DFT results

Q: What does DFT (LDA) give for nickelous bromide (NiBr₂) [R-3m, #166] (under an applied pressure of 3 GPa)?
A: The mean atomic volume is 20.1 Å³/atom.
In the lab, NiBr2 (R-3m) at ambient pressure shows a volume of 24.21 Å³/atom (diffraction).

Q: What does MACE-MPA-0 (machine-learned potential) give for the tantalum manganese boride TaMnB₂ [Amm2, #38] (+1.5% biaxial strain parallel to (010)) (remark: doubtful: it relaxed to a cell whose proportions differ from the given one's by over 8%)?
A: The mean atomic volume is 9.9 Å³/atom.

Task: estimate the DFT (LDA) result for GeSi₃C₄ [Pmm2, #25] (under an applied pressure of 4 GPa).
Answer: mean atomic volume 10.6 Å³/atom

Task: estimate the PET-OMat-S (machine-learned potential) result for lacunar spinel Mo₄GaSe₈ (+0.8% biaxial strain parallel to (001)).
Answer: mean atomic volume 21.1 Å³/atom
As measured, unstrained Mo4GaSe8 (F-43m) has a volume of 20.28 Å³/atom (300 K, diffraction).